With r2SCAN+rVV10, we obtain for AsTeSe3 (P21/m) a V/N of 25.9 Å³/atom. With r2SCAN, we obtain for Ti3N2 (C2/m, No. 12) a V/N of 11.3 Å³/atom. With r2SCAN, we obtain for YAg4Al2 (I4/mmm, No. 139) a V/N of 18.3 Å³/atom. Calculations on Pb3TiO5 (Pmmn) with r2SCAN yield a V/N of 16.8 Å³/atom. With r2SCAN+rVV10, we obtain for K2VS2F (P-3m1, No. 164) a V/N of 19.8 Å³/atom. With HSE06+D3, we obtain for Zn5Se4S (R3m, No. 160) a V/N of 21.6 Å³/atom. Calculations on Cd4Se3S (Pmn21, No. 31) with r2SCAN+rVV10 yield a V/N of 27.5 Å³/atom. With r2SCAN, we obtain for MgHgSe2 (I-42d) a V/N of 27.7 Å³/atom. Measurements on In2Te5 (C2/c) find a volume of 35.19 Å³/atom (diffraction). Calculations on In2Te5 (diindium pentatelluride) (C2/c, No. 15) with HSE06+D3 yield a V/N of 32.1 Å³/atom. Calculations on RbIrSi (P4/nmm) with optB86b-vdW yield a V/N of 25.0 Å³/atom. Experimentally, Mn3GaN (Pm-3m) has a volume of 11.85 Å³/atom (diffraction). With r2SCAN, we obtain for Mn3GaN (manganese gallium nitride) (Pm-3m, No. 221) a V/N of 12.7 Å³/atom. With r2SCAN, we obtain for HfRh3Ge2 (P63/mmc, No. 194) a V/N of 15.1 Å³/atom. With r2SCAN+rVV10, we obtain for Ca2Mg2CuAs3 (P63/mmc, No. 194) a V/N of 21.6 Å³/atom. With PBEsol, we obtain for Ta2Ru (I4/mmm, No. 139) a V/N of 16.2 Å³/atom. Experiment gives Rb2Cr2O7 (C2/c) a volume of 17.69 Å³/atom (diffraction). Calculations on Rb2Cr2O7 (rubidium dichromate) (C2/c, No. 15) with r2SCAN yield a V/N of 17.8 Å³/atom. Calculations on LuAgTe2 (P3m1, No. 156) with r2SCANh yield a V/N of 31.0 Å³/atom. Measurements on SnP3 (R-3m) find a volume of 20.65 Å³/atom (diffraction). With r2SCAN+rVV10, we obtain for SnP3 (R-3m) a V/N of 20.9 Å³/atom. With r2SCAN, we obtain for SnAs4O12 (Pbcn, No. 60) a V/N of 13.6 Å³/atom. With r2SCAN, we obtain for double perovskite Ba2ScNbO6 a V/N of 14.0 Å³/atom. With r2SCAN, we obtain for Zr2FeNi6 (C2/m) a V/N of 12.9 Å³/atom. With r2SCAN+U, we obtain for Sr12Fe8O27 (P-1) a V/N of 12.8 Å³/atom. Experiment gives Mg2SiO4 (Pnma) a volume of 10.34 Å³/atom (diffraction). With HSE06, we obtain for forsterite (Mg2SiO4) (Pnma) a V/N of 10.3 Å³/atom. Calculations on Ni3Cu (Pm-3m, No. 221) with r2SCAN yield a V/N of 10.7 Å³/atom. Calculations on K2AuBi (Cmcm, No. 63) with rev-vdW-DF2 yield a V/N of 34.8 Å³/atom.